{"formula": "Ru-Re compound RuRe3", "sg": "P2_1/m, #11", "xc": "vdW-DF-cx", "density of states N(E) averaged over approximately EF ± 0.2 eV [states/eV per atom]": 0.887}
{"formula": "CTe2", "sg": "Cmce, #64", "case": "under an applied pressure of 4 GPa", "xc": "r2SCAN+rVV10", "density of states N(E) averaged over approximately EF ± 0.2 eV [states/eV per atom]": 0.140}
{"formula": "Ti", "sg": "P6/mmm", "xc": "LDA", "density of states N(E) averaged over approximately EF ± 0.2 eV [states/eV per atom]": 1.039, "average Fermi velocity [10⁵ m/s]": 2.399, "Hill shear modulus [GPa]": 60.19, "Young's modulus E in the Hill approximation [GPa]": 155.9, "elastic stiffness c11 [GPa]": 206.8, "elastic stiffness c12 [GPa]": 97.95, "observed": "shear modulus = 60 GPa (polycrystal, resonant ultrasound), Young's modulus = 152 GPa (polycrystal, resonant ultrasound), C11 = 178.9 GPa (300 K, measured polycrystal stiffness), C12 = 90.2 GPa (300 K, measured polycrystal stiffness)"}
{"formula": "Mn-Ir-Co-Al compound MnIrCoAl", "sg": "P4/nmm, #129", "case": "under uniaxial strain of +2.4% in the [001] direction", "xc": "GGA-PBEsol", "density of states N(E) averaged over approximately EF ± 0.2 eV [states/eV per atom]": 0.657, "spin polarisation near the Fermi level [%]": 84.53, "highest spin magnetic moment among all atomic sites [μB]": 3.006, "element-resolved orbital moment for the most magnetic element [μB]": 0.050, "ΔE vs. the undeformed cell [meV per atom]": 3.394, "tension-positive uniaxial stress [GPa]": 3.648}
{"formula": "Nb-Ni compound NbNi7", "sg": "Fm-3m, #225", "xc": "r²SCAN", "remark": "doubtful", "density of states N(E) averaged over approximately EF ± 0.2 eV [states/eV per atom]": 0.915, "spin polarisation near the Fermi level [%]": -70.31, "highest spin magnetic moment among all atomic sites [μB]": 0.959}
{"formula": "Hf-Pd-In compound HfPd2In", "sg": "P4/mmm, #123", "case": "under uniaxial strain of -0.75% in the [100] direction", "xc": "HSEsol", "density of states N(E) averaged over approximately EF ± 0.2 eV [states/eV per atom]": 0.339, "average Fermi velocity [10⁵ m/s]": 5.458, "ΔE vs. the undeformed cell [meV per atom]": 0.171, "tension-positive uniaxial stress [GPa]": -0.614}
{"formula": "ZrCuAl", "sg": "Imma", "case": "-1.5% uniaxial strain along [010]", "xc": "LDA", "density of states N(E) averaged over approximately EF ± 0.2 eV [states/eV per atom]": 1.159}
{"formula": "Ti6NO", "sg": "R-3, #148", "xc": "r²SCAN", "density of states N(E) averaged over approximately EF ± 0.2 eV [states/eV per atom]": 0.530}
{"formula": "Nb-Au compound Nb3Au2", "sg": "I4/mmm, #139", "xc": "GGA-PBEsol", "density of states N(E) averaged over approximately EF ± 0.2 eV [states/eV per atom]": 0.677}
{"formula": "Mo-W compound Mo2W5", "sg": "R-3m, #166", "xc": "LDA", "density of states N(E) averaged over approximately EF ± 0.2 eV [states/eV per atom]": 0.527}
{"formula": "Ti-Ru compound Ti5Ru3", "sg": "P4/mmm, #123", "case": "biaxially strained by +2.4% in the (100) plane", "xc": "rev-vdW-DF2", "density of states N(E) averaged over approximately EF ± 0.2 eV [states/eV per atom]": 0.753}
{"formula": "AlB2N2P", "sg": "Imm2, #44", "xc": "MS-PBEl", "density of states N(E) averaged over approximately EF ± 0.2 eV [states/eV per atom]": 0.117}